Simulation summary

Crystal & Space group & Case & Theory & Remark & Result & experiment \\
\hline
PtLi2Cu4 & I4/mmm & - & GGA-PBEsol & - & DOS within ~0.2 eV of E$_F$ 0.270 states/eV per atom; G$_H$ 40.37 GPa; modulus of elasticity (Hill average) 107.5 GPa; second-order elastic constant C$_{11}$ 198.3 GPa; second-order elastic constant C$_{12}$ 42.35 GPa; second-order elastic constant C$_{13}$ 82.88 GPa & - \\
SiSe$_2$ & P4$_1$2$_1$2 & - & OFR2 & - & mean atomic volume 21.0 Å^3/atom & SiSe2 (Ibam): volume = 28.28 Å³/atom (diffraction) \\
Cr-Mo-Co compound CrMoCo$_8$ & P4/m & - & GGA-PBEsol & doubtful; without LO-TO splitting & highest-frequency Γ mode without LO–TO splitting 279 cm-1 & - \\
NaBrF$_2$ & P6$_3$/mmc & - & r2SCAN meta-GGA & - & average electron effective mass 0.84 m_0 & - \\
Rb3CuI2 & Immm & - & LDA+U & without LO-TO splitting & highest-frequency Γ mode without LO–TO splitting 96 cm-1 & - \\
BaSrAl$_2$Ga$_2$O$_8$ & P$\bar{3}$ & (0001) in-plane biaxial strain of +0.5% & DD-RSH-CAM & - & calculated direct band gap 7.450 eV & - \\
Sn2SiGe2 & R3m & at 2 GPa & HISS & - & calculated band gap E$_g$ 0.00 eV & - \\
MgAl2Se4 & Fd-3m & - & r2SCAN0 & - & calculated direct band gap 3.626 eV & - \\
MgGa & Pm-3m & - & HSE06 hybrid DFT & - & calculated band gap E$_g$ 0.00 eV & - \\
CsRbK$_2$MgAs$_2$ & R3m & - & SCAN+rVV10 & - & average electron effective mass 0.24 m_0 & - \\
zirconium niobium aluminum carbide ZrNbAlC & P6$_3$mc & - & MACE-MPA-0 (machine-learned potential) & - & formation enthalpy -0.62 eV/atom & - \\
Lu2TaNbSe8 & C2 & - & r2SCAN+SOC & - & formation enthalpy -1.23 eV/atom & - \\
MgBiS$_2$Br & C2/m & - & MS-B86bl & - & direction-averaged hole mass m$_h$ (harmonic mean) 1.718 m_0 & - \\
barium titanium oxide BaTiO$_3$ & Amm2 & strained +4.5% in shear between [010] and [001] & rigid-ion Morse (force field) & doubtful & energy relative to the unstrained structure 3.955 meV atom⁻¹; shearing stress 2.209 GPa & - \\
BaAg2SnS2Se2 & C2 & - & PET-OMAD-S (machine-learned potential) & - & wavenumber of the lowest-lying optical phonon at the Brillouin zone centre (negative if imaginary) 37.33 cm-1 & - \\
Ga$_2$Sb$_2$TeS$_3$Se$_2$ & P1 & using the Ga$_2$Al$_2$TeS$_3$Se$_2$ cell parameters & evGW@r2SCAN & - & calculated band gap E$_g$ 0.88 eV & - \\
CaBi2O6 & P-31m & - & rVV10 & - & calculated direct band gap 1.564 eV & - \\
zirconium nitride Zr$_2$N & Pnnm & - & LAK & - & calculated band gap E$_g$ 0.00 eV & - \\
magnesium zinc germanide MgZnGe & F$\bar{4}$3m & - & GAM & - & second-order elastic constant C$_{44}$ 23.24 GPa; unscreened plasma energy averaged over polarisation directions 5.155 eV; (ρλ)_avg over directions 17.32 10⁻¹⁶ Ω m²; ν (Hill average) 0.310; v$_L$ (polycrystal) 3.868 km/s; v$_t$ (polycrystal) 2.029 km/s & - \\
Mn2FeIn & F-43m & - & MACE-MPA-0 (machine-learned potential) & not the ground state & wavenumber of the lowest-lying optical phonon at the Brillouin zone centre (negative if imaginary) 151.2 cm-1 & - \\
RaSrSeTe & R3m & - & SCAN & - & average electron effective mass 0.40 m_0 & - \\
hafnium zirconium nitride HfZrN$_2$ & I4$_1$/amd & - & HSE06 hybrid DFT & - & formation enthalpy -1.81 eV/atom & - \\
monoclinic AlNbO$_4$ & - & - & DFT-LDA & doubtful: it includes the strain energy of another functional's geometry & formation enthalpy -3.25 eV/atom & - \\
corundum-type V2O3 & R-3c & - & BEEF-vdW & - & mean atomic volume 10.3 Å^3/atom & volume = 9.86 Å³/atom (diffraction) \\
Zr-Al compound ZrAl$_7$ & Fm$\bar{3}$m & - & HSEsol & - & mean atomic volume 16.7 Å^3/atom & - \\
TiV2Ir & F-43m & - & SevenNet-0 (machine-learned potential) & - & formation enthalpy -0.51 eV/atom & - \\
WNi3Zn2 & P4/mmm & - & GGA-PBEsol & - & mean atomic volume 12.0 Å^3/atom & - \\
wolframite-type MgMoO4 & P2/c & at 4 GPa & r2SCAN+D3(BJ) & - & wavenumber of the lowest-lying optical phonon at the Brillouin zone centre (negative if imaginary) 124.5 cm-1; relative permittivity ε$_r$ (electronic contribution, averaged over directions) 4.557; isotropically averaged refractive index n(λ → ∞) 2.135 & MgMoO4 (C2/m) at ambient pressure: refractive index = 1.82 (powder, at 589 nm, least principal value, grain immersion in white light) \\
iron zirconium silicide Fe$_4$ZrSi$_3$ & P4/mmm & - & r2SCAN meta-GGA & - & formation enthalpy -0.25 eV/atom & - \\
Ru2CuAl3 & Cmmm & - & PET-OMat-S (machine-learned potential) & - & formation enthalpy -0.61 eV/atom & - \\
barium indium selenide BaIn$_2$Se$_4$ & I422 & - & BEEF-vdW & - & direction-averaged hole mass m$_h$ (harmonic mean) 1.001 m_0; G$_H$ 13.36 GPa; modulus of elasticity (Hill average) 33.50 GPa; second-order elastic constant C$_{11}$ 35.21 GPa; second-order elastic constant C$_{12}$ 13.44 GPa; second-order elastic constant C$_{13}$ 11.66 GPa & - \\
manganese platinum nitride Mn$_3$PtN & P$\bar{4}$m2 & - & SevenNet-0 (machine-learned potential) & doubtful & G$_H$ 36.63 GPa; modulus of elasticity (Hill average) 101.6 GPa; ν (Hill average) 0.387; v$_L$ (polycrystal) 4.438 km/s; v$_t$ (polycrystal) 1.904 km/s; elastic-constant Debye temperature T$_D$ 277.6 K & - \\